First-principles data

With DFT (PBE), we obtain for a sheet of Hf3Se5S (+2.4% biaxial strain in its plane) a hole effective mass (harmonic mean over directions) of 0.207 m₀, a strain energy of 10.32 meV per atom and an avg. in-plane σ2D (tension > 0) of 1.827 N/m.

With vdW-DF-cx, we obtain for AlInO3 (R32) (in the InGaO3 lattice) a hole effective mass (harmonic mean over directions) of 2.234 m₀.

With r2SCAN meta-GGA, we obtain for ordered SnS0.75Se0.25 (C2/m) a mean atomic volume of 25.2 Å^3/atom.

Calculations on V3Mn3Sn2 (Pm) with revPBE (remark: doubtful) yield a net magnetic moment μ of 0.55 Bohr magnetons per atom.

Calculations on ordered Mo0.5W0.5Se2 (P-3m1) (uniaxial strain ∥ [11-20]: -1.2%) with MACE-MPA-0+D3(BJ) (machine-learned potential) yield a strain energy of 1.721 meV per atom and a σ (uniaxial, tension positive) of -2.286 GPa.

With r²SCAN0, we obtain for Pb5Se3Te2 (C2/m) a calculated minimum direct band gap of 1.660 eV.

With DFT (PBEsol), we obtain for Al2GaSc3N6 (Cm) (remark: doubtful) a hole effective mass (harmonic mean over directions) of 4.938 m₀.

With vdW-DF-C09, we obtain for PtZrS4 (P2/m) a hole effective mass (harmonic mean over directions) of 0.503 m₀.

With PBE0, we obtain for lanthanum oxytelluride (I4/mmm) a calculated band gap of 3.58 eV.

With DFT (PBE), we obtain for CrNbTa2N4 (P3m1) (-0.75% (11-20) biaxial strain) a net magnetic moment μ of 0.15 Bohr magnetons per atom.

With MACE-MPA-0 (machine-learned potential), we obtain for Cu5In3O4 (C2/m) (remark: without LO-TO splitting) a highest Γ-point phonon frequency of 652 cm-1.

With DFT (PBEsol), we obtain for ordered ZnSe0.5Te0.5 (P3m1) an a of 4.135 Å, a c-axis length of 6.796 Å, a density of 5.566 g cm⁻³, a ⟨dNN⟩ of 2.492 Å, a minimum first-shell coordination distance d_min of Zn of 2.443 Å and a distance from zinc to the furthest atom in its first coordination sphere of 2.630 Å.

Calculations on ordered HfNbSi1.5Ge0.5 (Pm) with DFT (PBEsol) yield an E_f of -0.69 eV per atom.

With PBE+D3(BJ), we obtain for Re4S5Se3 (Cm) an average Re-site bond length (6 nearest neighbors) of 2.458 Å.

Calculations on α-silicon nitride (+1.6% (11-20) biaxial strain) with DFT (PBE) yield a (11-20) out-of-plane strain of -1.002 %.

Calculations on fcc niobium with WC yield a mean atomic volume of 18.2 Å^3/atom. As measured, Nb (Im-3m) has a volume of 18.07 Å³/atom (diffraction).